Relaxed structures from a DFT study of Er on La's site in La2O3 (P-3m1)

They can include metastable forms and reference structures, such as a clean host or a free molecule. Learned potentials proposed many of the starting structures, and made any amorphous part.

A periodic cell (ErLa23O36), relaxed in r2SCAN with forces of up to 0.19 eV/Å left:
60
Lattice="7.8705 0 -6.1266 -3.9353 6.8161 -6.1266 3.9353 6.8161 6.1266" pbc="T T T"
O 3.934 9.085 -8.357
O 1.962 5.708 -8.308
O 5.902 5.689 -8.303
La 3.926 4.553 -7.637
La 1.981 7.973 -7.633
La 5.877 7.953 -7.632
O 3.938 6.84 -6.153
O 1.992 10.205 -6.153
O 5.877 10.211 -6.15
O 7.855 0.082 -6.13
O 1.979 3.438 -6.146
O 5.983 3.38 -6.129
O -0.026 6.831 -6.091
O 7.873 6.784 -6.089
La 3.966 2.264 -4.621
La -1.98 5.708 -4.616
La 1.962 5.672 -4.612
La 5.941 5.653 -4.621
La -0.039 9.07 -4.62
La 3.937 9.089 -4.601
La 7.88 9.086 -4.612
La 5.912 12.539 -4.623
Er 7.867 2.267 -4.489
O 6.007 1.203 -3.978
O 7.881 4.415 -3.982
O -0.012 4.549 -3.971
O 3.955 4.546 -3.967
O 5.909 7.941 -3.951
O -2.08 8.008 -3.981
O 1.96 7.952 -3.953
O 3.943 11.368 -3.951
O 7.861 11.374 -3.965
O 0.001 2.274 -2.227
O 3.946 2.265 -2.181
O 1.974 5.67 -2.167
O 5.931 5.673 -2.18
O 9.829 5.675 -2.179
O -0.019 9.07 -2.178
O 3.936 9.085 -2.156
O 7.882 9.098 -2.165
O 1.957 12.5 -2.163
La 1.941 1.162 -1.479
La -0.002 4.51 -1.479
La 3.948 4.542 -1.509
La 7.884 4.517 -1.508
La 1.961 7.941 -1.507
La 5.918 7.955 -1.505
La 9.874 7.966 -1.477
La -0.008 11.351 -1.508
La 3.937 11.368 -1.508
O 1.92 3.363 -0.015
O 3.954 6.793 -0.016
O 7.897 6.828 0.037
O 1.939 10.224 -0.019
La 1.95 5.656 1.51
La 5.904 5.684 1.514
La 3.938 9.09 1.493
O 3.932 4.526 2.163
O 1.971 7.941 2.155
O 5.913 7.957 2.155

A periodic cell (ErLa23O36, charge +2), relaxed in r2SCAN with forces of up to 0.11 eV/Å left:
60
Lattice="7.8705 0 -6.1266 -3.9353 6.8161 -6.1266 3.9353 6.8161 6.1266" pbc="T T T"
O 1.891 5.749 -8.394
O 5.896 5.682 -8.367
O 3.922 9.069 -8.43
La 3.905 4.589 -7.697
La 5.86 7.904 -7.634
La 2.038 7.942 -7.503
O 5.803 3.58 -6.237
O 3.907 6.839 -6.195
O 1.959 10.131 -6.158
O 2.069 3.449 -6.061
O 7.849 6.771 -6.112
O 0.06 6.888 -6.118
O 5.79 10.216 -6.088
O 7.328 0.552 -5.652
La 3.941 2.338 -4.755
O 6.339 1.108 -4.638
La 1.988 5.632 -4.551
La 5.947 5.648 -4.63
La -1.927 5.659 -4.596
La 0.033 9.034 -4.582
La 7.85 9.069 -4.637
La 5.756 12.344 -4.64
Er 8.171 2.413 -4.502
La 3.918 9.061 -4.535
O 7.841 11.397 -4.083
O -0.019 4.536 -3.958
O 7.939 4.505 -3.969
O 5.887 7.928 -3.954
O -1.988 7.958 -3.973
O 3.964 4.544 -3.939
O 1.99 7.899 -3.881
O 3.798 11.332 -3.868
O 4.113 2.205 -2.349
O 0.019 2.228 -2.176
O 5.928 5.652 -2.174
O 7.828 9.119 -2.195
O 1.992 5.596 -2.093
O 9.89 5.72 -2.079
O -0.014 9.028 -2.124
O 3.945 9.091 -2.078
O 1.843 12.603 -1.98
La 2.103 1.261 -1.578
La -0.041 4.511 -1.47
La 4.014 4.51 -1.533
La 7.88 4.524 -1.517
La 1.977 7.891 -1.46
La 5.904 7.923 -1.517
La 9.792 8.038 -1.532
La -0.015 11.234 -1.523
La 3.872 11.388 -1.47
O 7.795 6.767 0.046
O 1.961 10.23 -0.016
O 1.902 3.251 0.092
O 3.974 6.753 0.052
La 2.003 5.696 1.539
La 5.849 5.732 1.54
La 3.94 9.082 1.508
O 1.953 7.962 2.146
O 5.948 8.005 2.15
O 3.937 4.493 2.217

A periodic cell (ErLa23O36, charge -2), relaxed in r2SCAN with forces of up to 0.10 eV/Å left:
60
Lattice="7.8705 0 -6.1266 -3.9353 6.8161 -6.1266 3.9353 6.8161 6.1266" pbc="T T T"
O 3.927 9.102 -8.369
O 1.948 5.735 -8.337
O 5.906 5.721 -8.267
La 1.986 8.002 -7.653
La 3.926 4.622 -7.615
La 5.864 7.996 -7.596
O 3.86 6.918 -6.198
O 5.873 10.222 -6.153
O 5.97 3.383 -6.146
O 1.981 3.539 -6.09
O -0.03 6.842 -6.085
O 7.865 6.819 -6.079
O 1.903 10.175 -6.103
La 3.987 2.309 -4.639
La -1.976 5.712 -4.587
La 1.965 5.687 -4.579
La -0.04 9.081 -4.591
La 3.89 9.132 -4.624
La 5.919 12.53 -4.646
Er 7.884 2.214 -4.51
La 6.033 5.692 -4.538
La 7.858 8.994 -4.537
O 6.005 1.196 -4.008
O 7.912 4.316 -4.042
O 3.942 4.567 -3.964
O 5.777 7.995 -3.987
O 3.927 11.401 -3.978
O 7.868 11.385 -3.968
O -0.009 4.58 -3.932
O -2.06 8.003 -3.939
O 1.949 7.96 -3.911
O 0.007 2.276 -2.23
O 3.936 2.257 -2.211
O 1.968 12.509 -2.192
O 5.811 5.585 -2.116
O 9.982 5.64 -2.122
O 1.944 5.674 -2.121
O 0 9.061 -2.143
O 3.946 9.114 -2.15
O 7.853 9.236 -2.114
La 7.913 4.626 -1.579
La 5.984 7.887 -1.574
La 9.792 7.948 -1.557
La 1.928 1.163 -1.5
La 3.893 4.52 -1.481
La 2.001 7.947 -1.474
La 0.049 11.322 -1.479
La 3.941 11.379 -1.527
La -0.029 4.486 -1.444
O 0.049 0.072 0.05
O 1.903 3.274 -0.049
O 3.953 6.808 -0.011
O 7.911 6.832 -0.002
O 2.021 10.264 -0.046
La 5.866 5.701 1.492
La 3.986 9.133 1.468
La 1.887 5.731 1.587
O 2.076 8.031 2.115
O 5.941 7.972 2.113
O 3.933 4.522 2.166

A periodic cell (ErLa23O36, charge -1, atomic moments summing to 0.5 μB), relaxed in r2SCAN with forces of up to 0.22 eV/Å left:
60
Lattice="7.8705 0 -6.1266 -3.9353 6.8161 -6.1266 3.9353 6.8161 6.1266" pbc="T T T"
O 3.933 9.086 -8.361
O 1.959 5.708 -8.322
O 5.907 5.695 -8.291
La 3.931 4.582 -7.628
La 1.989 7.977 -7.632
La 5.875 7.965 -7.614
O 3.903 6.878 -6.181
O 5.87 10.202 -6.154
O 5.99 3.361 -6.138
O 1.992 3.476 -6.12
O -0.026 6.829 -6.082
O 7.877 6.797 -6.103
O 1.961 10.185 -6.131
La 3.983 2.281 -4.63
La -1.976 5.699 -4.606
La 1.972 5.673 -4.603
La 6.016 5.672 -4.566
La 7.877 9.012 -4.565
La -0.031 9.071 -4.612
La 3.909 9.101 -4.614
La 5.916 12.525 -4.633
Er 7.874 2.218 -4.502
O 6.006 1.184 -3.986
O 7.904 4.335 -4.015
O -0.005 4.559 -3.955
O 3.963 4.553 -3.976
O -2.063 7.996 -3.964
O 5.831 7.969 -3.965
O 3.94 11.375 -3.961
O 7.865 11.362 -3.977
O 1.955 7.946 -3.931
O 0.011 2.269 -2.229
O 3.951 2.257 -2.2
O 1.964 5.665 -2.155
O -0.005 9.057 -2.167
O 1.969 12.499 -2.177
O 5.859 5.609 -2.147
O 9.932 5.637 -2.145
O 3.951 9.089 -2.146
O 7.871 9.171 -2.142
La 7.905 4.573 -1.557
La 1.944 1.16 -1.489
La -0.009 4.491 -1.462
La 3.919 4.521 -1.492
La 1.986 7.936 -1.492
La 5.959 7.9 -1.546
La 9.836 7.948 -1.524
La 0.039 11.321 -1.491
La 3.939 11.362 -1.515
O 0.015 0.086 0.016
O 1.931 3.319 -0.047
O 3.957 6.79 -0.009
O 7.914 6.817 0.018
O 1.984 10.231 -0.033
La 5.893 5.686 1.503
La 3.979 9.105 1.477
La 1.91 5.691 1.562
O 2.051 7.986 2.137
O 5.937 7.957 2.135
O 3.935 4.521 2.162

A periodic cell (ErLa23O36), relaxed in r2SCAN with forces of up to 0.19 eV/Å left:
60
Lattice="7.8705 0 -6.1266 -3.9353 6.8161 -6.1266 3.9353 6.8161 6.1266" pbc="T T T"
O 1.971 5.695 -8.283
O 5.918 5.671 -8.283
O 3.951 9.067 -8.338
La 3.942 4.55 -7.616
La 5.884 7.937 -7.6
La 1.996 7.967 -7.6
O 7.87 0.172 -6.058
O 2.008 3.437 -6.114
O 5.991 3.367 -6.112
O -0.013 6.83 -6.052
O 3.951 6.838 -6.131
O 7.889 6.757 -6.051
O 2.02 10.187 -6.137
O 5.88 10.171 -6.143
La 3.976 2.258 -4.581
La 5.965 5.631 -4.591
La -1.962 5.705 -4.589
La 1.981 5.668 -4.588
La -0.021 9.047 -4.592
La 3.956 9.079 -4.569
La 7.895 9.066 -4.584
La 5.913 12.549 -4.592
Er 7.899 2.231 -4.484
O 7.904 4.399 -3.951
O 0.005 4.543 -3.951
O 7.867 11.367 -3.962
O 6.013 1.2 -3.942
O 3.97 4.543 -3.935
O 1.981 7.941 -3.916
O 5.925 7.923 -3.922
O -2.045 7.989 -3.936
O 3.956 11.362 -3.917
O 0.015 2.269 -2.214
O 3.958 2.269 -2.144
O 1.985 5.65 -2.135
O 5.96 5.66 -2.15
O 9.865 5.663 -2.133
O 0.002 9.049 -2.146
O 3.958 9.076 -2.118
O 7.899 9.094 -2.142
O 1.959 12.492 -2.12
La 3.973 4.545 -1.483
La 7.912 4.494 -1.476
La 1.984 7.925 -1.473
La 5.938 7.939 -1.48
La 9.898 7.964 -1.452
La 0.016 11.309 -1.484
La 3.943 11.359 -1.476
La 1.951 1.165 -1.443
La 0.003 4.491 -1.448
O 1.924 3.33 0.021
O 3.981 6.773 0.011
O 1.947 10.192 0.002
O 7.919 6.84 0.078
La 1.965 5.637 1.547
La 5.926 5.685 1.544
La 3.952 9.081 1.518
O 3.955 4.508 2.192
O 1.986 7.923 2.177
O 5.925 7.95 2.185

A periodic cell (ErLa23O36), relaxed in r2SCAN with forces of up to 0.19 eV/Å left:
60
Lattice="7.8705 0 -6.1266 -3.9353 6.8161 -6.1266 3.9353 6.8161 6.1266" pbc="T T T"
O 3.952 9.067 -8.363
O 1.94 5.714 -8.321
O 5.893 5.669 -8.32
La 3.923 4.535 -7.648
La 5.874 7.926 -7.623
La 1.991 7.978 -7.646
O 1.981 3.431 -6.152
O 5.882 3.413 -6.205
O 3.931 6.833 -6.165
O 2.018 10.194 -6.182
O 5.876 10.196 -6.175
O 7.864 0.13 -6.114
O -0.056 6.805 -6.07
O 7.849 6.753 -6.09
La 3.955 2.26 -4.614
La 5.934 5.644 -4.628
La -1.986 5.687 -4.624
La 1.953 5.652 -4.614
La -0.049 9.027 -4.627
La 3.927 9.073 -4.612
La 7.864 9.074 -4.63
La 5.9 12.55 -4.626
Er 7.931 2.239 -4.516
O 6.006 1.218 -3.996
O 7.859 4.399 -3.988
O -0.016 4.528 -3.978
O 3.946 4.542 -3.952
O 5.892 7.929 -3.962
O -2.056 7.969 -3.95
O 3.936 11.36 -3.964
O 7.84 11.363 -3.989
O 1.956 7.927 -3.95
O -0.029 2.255 -2.249
O 3.929 2.266 -2.158
O 5.929 5.665 -2.182
O 9.831 5.657 -2.189
O -0.015 9.05 -2.186
O 3.926 9.078 -2.161
O 7.863 9.08 -2.197
O 1.937 12.477 -2.176
O 1.963 5.633 -2.143
La 1.907 1.144 -1.484
La -0.04 4.484 -1.485
La 3.972 4.548 -1.518
La 7.882 4.49 -1.513
La 1.962 7.922 -1.506
La 5.908 7.945 -1.513
La 9.848 7.955 -1.495
La -0.014 11.315 -1.525
La 3.927 11.362 -1.522
O 3.956 6.778 -0.032
O 7.9 6.84 0.031
O 1.926 10.202 -0.027
O 1.786 3.241 0.056
La 1.922 5.631 1.504
La 5.897 5.679 1.505
La 3.923 9.069 1.48
O 3.918 4.497 2.127
O 1.953 7.913 2.132
O 5.903 7.946 2.142

A periodic cell (ErLa23O36, charge -1, atomic moments summing to 0.5 μB), relaxed in r2SCAN:
60
Lattice="7.8705 0 -6.1266 -3.9353 6.8161 -6.1266 3.9353 6.8161 6.1266" pbc="T T T"
O 3.874 9.087 -8.368
O 1.914 5.694 -8.328
O 5.866 5.678 -8.274
La 3.864 4.592 -7.646
La 1.943 7.974 -7.647
La 5.816 7.968 -7.639
O 3.844 6.884 -6.208
O 5.828 10.196 -6.173
O 7.836 0.054 -6.131
O 6.095 3.265 -6.074
O 1.938 3.471 -6.141
O -0.077 6.834 -6.104
O 7.86 6.782 -6.1
La 3.956 2.262 -4.646
La -2.015 5.704 -4.605
La 1.934 5.673 -4.614
La 5.991 5.665 -4.578
La 7.85 9.015 -4.568
La -0.086 9.067 -4.616
La 3.871 9.091 -4.627
La 5.868 12.507 -4.645
Er 7.782 2.236 -4.529
O 5.957 1.152 -3.982
O 7.886 4.347 -4.008
O 3.935 4.543 -4.029
O -0.045 4.559 -3.975
O -2.129 7.994 -3.988
O 5.804 7.966 -3.983
O 3.893 11.359 -3.975
O 7.826 11.362 -3.978
O 1.911 7.947 -3.949
O -0.004 2.264 -2.253
O 3.909 2.253 -2.228
O 5.832 5.614 -2.166
O 9.891 5.636 -2.155
O 1.935 5.66 -2.183
O -0.054 9.042 -2.174
O 3.909 9.075 -2.161
O 1.929 12.493 -2.19
O 7.857 9.174 -2.123
La 7.873 4.562 -1.562
La 5.925 7.907 -1.559
La 1.915 1.148 -1.509
La -0.025 4.48 -1.481
La 3.886 4.515 -1.519
La 1.939 7.928 -1.508
La 9.833 7.94 -1.529
La -0.004 11.316 -1.501
La 3.89 11.349 -1.528
O 1.93 3.342 -0.088
O 1.94 10.225 -0.055
O 5.83 3.369 -0.009
O 3.925 6.779 -0.019
O 7.879 6.807 0.005
La 1.897 5.69 1.549
La 5.846 5.676 1.49
La 3.945 9.099 1.462
O 2.015 7.987 2.129
O 5.908 7.951 2.111
O 3.901 4.509 2.163

A periodic cell (ErLa23O36, charge -1, atomic moments summing to 0.5 μB), relaxed in r2SCAN with forces of up to 0.11 eV/Å left:
60
Lattice="7.8705 0 -6.1266 -3.9353 6.8161 -6.1266 3.9353 6.8161 6.1266" pbc="T T T"
O 2.052 5.648 -8.251
O 5.922 5.657 -8.287
O 3.947 9.061 -8.329
La 3.953 4.533 -7.609
La 5.87 7.934 -7.621
La 1.95 7.954 -7.647
O 5.884 10.117 -6.171
O 7.877 0.196 -6.072
O 6.134 3.322 -6.079
O 1.996 3.426 -6.123
O 7.912 6.749 -6.053
O -0.017 6.831 -6.082
O 3.982 6.801 -6.117
O 2.019 10.19 -6.139
La 1.99 5.641 -4.603
La 5.983 5.627 -4.579
La -1.983 5.713 -4.599
La 3.954 9.034 -4.588
La -0.019 9.054 -4.607
La 7.895 9.072 -4.575
La 3.972 2.201 -4.539
Er 7.891 2.263 -4.518
La 5.865 12.578 -4.544
O 3.991 4.54 -3.959
O -0.008 4.556 -3.985
O -2.045 7.994 -3.959
O 7.862 11.368 -3.969
O 6.061 1.227 -3.949
O 7.918 4.416 -3.924
O 1.975 7.921 -3.943
O 5.938 7.915 -3.91
O 3.964 11.268 -3.946
O 0.022 2.277 -2.236
O 1.995 5.652 -2.166
O -0.004 9.03 -2.169
O 3.941 2.353 -2.119
O 5.966 5.672 -2.146
O 9.858 5.658 -2.115
O 3.95 9.075 -2.121
O 7.916 9.091 -2.122
O 1.893 12.446 -2.101
La 1.98 1.135 -1.5
La 0.031 4.486 -1.472
La 7.899 4.476 -1.469
La 3.985 4.575 -1.475
La 1.985 7.924 -1.495
La 5.938 7.954 -1.471
La -0.013 11.282 -1.483
La 3.952 11.408 -1.521
La 9.928 7.959 -1.443
O 1.915 3.369 0.026
O 3.944 6.795 -0.014
O 1.903 10.175 0.018
O 7.902 6.828 0.065
La 3.924 9.096 1.491
La 1.973 5.641 1.558
La 5.966 5.699 1.587
O 3.953 4.504 2.18
O 1.978 7.922 2.188
O 5.854 7.983 2.154

A periodic cell (ErLa23O36, charge -2), relaxed in r2SCAN with forces of up to 0.18 eV/Å left:
60
Lattice="7.8705 0 -6.1266 -3.9353 6.8161 -6.1266 3.9353 6.8161 6.1266" pbc="T T T"
O 1.927 5.689 -8.256
O 3.927 9.08 -8.346
O 5.791 5.565 -8.217
La 5.943 7.878 -7.704
La 3.848 4.528 -7.6
La 2.004 7.966 -7.574
O 7.755 0.185 -6.124
O -0.022 6.837 -6.081
O 3.93 6.841 -6.143
O 5.859 10.295 -6.083
O 5.984 3.267 -6.014
La 3.962 2.265 -4.594
La 5.927 5.638 -4.647
La 3.995 9.117 -4.611
La 7.898 9.111 -4.63
La 5.89 12.526 -4.589
Er 7.74 2.262 -4.5
La -1.878 5.751 -4.523
La 1.894 5.757 -4.549
La -0.076 8.981 -4.524
O 0.021 4.426 -4.017
O 7.883 4.413 -4.005
O 3.954 4.539 -3.986
O 5.943 7.932 -3.981
O -2.203 8.06 -4.039
O 2.051 8.06 -3.998
O 7.851 11.385 -3.961
O 5.957 1.165 -3.893
O 3.932 11.38 -3.888
O 0.001 2.289 -2.224
O 3.96 2.255 -2.152
O 2.112 5.64 -2.15
O 5.961 5.675 -2.225
O 9.821 5.691 -2.186
O 7.879 9.087 -2.184
O 3.94 9.063 -2.141
O -0.064 9.232 -2.097
O 1.953 12.535 -2.103
La 0.045 4.619 -1.559
La 1.85 7.924 -1.58
La 4.002 4.515 -1.478
La 7.888 4.5 -1.515
La 5.91 7.942 -1.522
La 9.886 7.986 -1.48
La 3.898 11.336 -1.461
La -0.006 11.419 -1.454
La 1.936 1.206 -1.434
O 2.012 3.425 -0.073
O 6.012 3.439 -0.059
O 5.905 10.155 -0.056
O 4.039 6.733 0.046
O 0.019 6.774 0.002
O 1.946 10.213 -0.009
O 7.89 6.833 0.062
La 1.972 5.619 1.501
La 5.904 5.687 1.549
La 3.937 9.03 1.476
O 1.964 7.918 2.129
O 3.948 4.536 2.205
O 5.924 7.952 2.208

A periodic cell (ErLa23O36, charge -2), relaxed in r2SCAN:
60
Lattice="7.8705 0 -6.1266 -3.9353 6.8161 -6.1266 3.9353 6.8161 6.1266" pbc="T T T"
O 3.958 9.125 -8.399
O 5.787 5.594 -8.285
O 1.931 5.739 -8.306
La 5.941 7.887 -7.742
La 3.864 4.539 -7.644
La 2.031 8.003 -7.643
O 3.945 6.869 -6.192
O 5.901 3.379 -6.131
O -0.027 6.824 -6.11
O 5.873 10.349 -6.123
La 5.906 5.683 -4.686
La 3.983 9.145 -4.654
La 7.89 9.137 -4.677
La 3.967 2.293 -4.616
Er 7.846 2.341 -4.561
La -1.894 5.731 -4.576
La 1.878 5.754 -4.563
La -0.08 8.969 -4.572
La 5.914 12.564 -4.626
O -2.196 8.026 -4.053
O 5.999 1.236 -3.984
O 0.021 4.424 -4.05
O 7.848 4.468 -4.029
O 3.946 4.564 -3.989
O 5.925 7.97 -4.022
O 2.054 8.062 -4.032
O 7.843 11.397 -3.998
O 3.945 11.412 -3.943
O -0.027 2.273 -2.284
O 9.824 5.709 -2.265
O 5.944 5.706 -2.247
O 3.93 9.098 -2.176
O 7.875 9.1 -2.242
O 1.957 12.54 -2.178
O 3.956 2.287 -2.147
O 2.088 5.616 -2.118
O -0.055 9.234 -2.149
La 7.897 4.536 -1.558
La -0.005 4.589 -1.586
La 1.854 7.931 -1.613
La 5.907 7.978 -1.565
La 1.906 1.204 -1.484
La 4.028 4.561 -1.528
La 9.86 7.99 -1.544
La -0.007 11.435 -1.526
La 3.912 11.374 -1.514
O 6.048 3.462 -0.12
O 11.723 6.928 -0.112
O 5.92 10.185 -0.099
O 1.754 3.306 0.019
O -0.022 6.79 -0.04
O 4.049 6.771 -0.01
O 7.912 6.867 0.001
O 1.932 10.244 -0.038
La 1.946 5.633 1.443
La 3.928 9.037 1.423
La 5.901 5.704 1.506
O 3.934 4.538 2.097
O 1.949 7.923 2.063
O 5.931 7.972 2.153

A periodic cell (ErLa47O72), relaxed in r2SCAN:
120
Lattice="-11.8058 -6.8161 0 0 -13.6322 0 -7.8705 0 12.2532" pbc="T T T"
O -5.907 -17.035 0.005
O -11.803 -13.66 0.039
O -7.87 -13.634 0.007
O -3.913 -13.618 0.038
O -0.003 -13.555 0.006
O -1.901 -10.262 0.004
O -9.84 -10.226 0.006
O -5.903 -10.223 0.008
O -7.894 -6.804 0.036
O -3.938 -6.822 0.002
O -1.962 -3.409 0.003
La -9.86 -14.797 1.512
La -5.904 -14.77 1.512
La -11.806 -11.36 1.51
La -7.87 -11.361 1.52
La -3.901 -11.366 1.512
La -5.902 -7.953 1.509
La -1.945 -7.983 1.51
La -9.852 -7.919 1.509
La -7.906 -4.547 1.512
La -3.936 -4.545 1.517
La -1.953 -1.105 1.512
Er -11.809 -18.179 1.655
O -11.805 -16.031 2.147
O -1.861 -12.436 2.149
O -9.947 -5.617 2.147
O -7.881 -15.91 2.164
O -9.84 -12.51 2.173
O -5.891 -12.492 2.174
O -11.804 -9.076 2.162
O -7.881 -9.081 2.172
O -3.924 -9.096 2.162
O -5.915 -5.676 2.169
O -1.966 -5.694 2.168
O -3.925 -2.265 2.17
O -11.807 -18.177 3.912
O -13.755 -14.78 3.944
O -9.858 -14.779 3.947
O -3.916 -11.372 3.947
O -13.773 -7.934 3.946
O -9.838 -7.929 3.944
O -7.89 -4.553 3.946
O -5.908 -14.771 3.955
O -11.808 -11.354 3.954
O -7.872 -11.36 3.966
O -5.897 -7.954 3.954
O -3.935 -4.545 3.958
La -13.756 -19.306 4.621
La -11.807 -15.925 4.619
La -7.875 -15.905 4.616
La -13.772 -12.502 4.614
La -9.843 -12.502 4.616
La -5.896 -12.496 4.618
La -11.804 -9.085 4.614
La -7.874 -9.081 4.615
La -3.932 -9.091 4.614
La -9.856 -5.668 4.62
La -5.908 -5.678 4.614
La -3.932 -2.27 4.616
O -9.857 -17.053 6.115
O -13.753 -17.049 6.116
O -15.726 -13.64 6.12
O -11.809 -13.631 6.129
O -7.88 -13.648 6.119
O -13.773 -10.209 6.122
O -9.848 -10.207 6.117
O -5.885 -10.223 6.118
O -15.741 -6.819 6.13
O -11.807 -6.796 6.115
O -7.868 -6.815 6.129
O -5.917 -3.416 6.121
La -13.766 -14.761 7.647
La -15.741 -11.36 7.635
La -11.797 -11.357 7.648
La -7.871 -11.359 7.63
La -13.784 -7.95 7.645
La -5.904 -7.96 7.649
La -7.867 -4.556 7.644
La -5.909 -1.13 7.648
La -15.751 -18.183 7.655
La -9.84 -14.755 7.654
La -9.826 -7.958 7.653
La -11.805 -4.544 7.655
O -15.73 -15.904 8.303
O -11.802 -15.902 8.308
O -13.771 -12.488 8.302
O -9.839 -12.491 8.291
O -5.906 -12.499 8.291
O -15.75 -9.09 8.301
O -11.811 -9.079 8.302
O -7.866 -9.089 8.292
O -13.776 -5.679 8.307
O -9.838 -5.685 8.307
O -5.896 -5.686 8.301
O -7.876 -2.283 8.301
O -7.869 -11.358 10.04
O -15.749 -18.173 10.103
O -17.704 -14.776 10.1
O -13.765 -14.759 10.1
O -9.83 -14.763 10.103
O -15.741 -11.361 10.09
O -11.8 -11.351 10.101
O -17.721 -7.952 10.101
O -9.836 -7.963 10.103
O -13.786 -7.95 10.098
O -7.867 -4.557 10.097
O -11.805 -4.544 10.1
La -11.815 -9.081 10.75
La -7.872 -2.285 10.749
La -17.745 -19.292 10.783
La -15.734 -15.901 10.755
La -11.794 -15.9 10.757
La -17.702 -12.509 10.753
La -13.765 -12.484 10.753
La -9.801 -12.473 10.782
La -15.757 -9.088 10.752
La -7.866 -9.128 10.782
La -13.783 -5.671 10.756
La -9.84 -5.694 10.756
O -17.762 -17.075 12.251
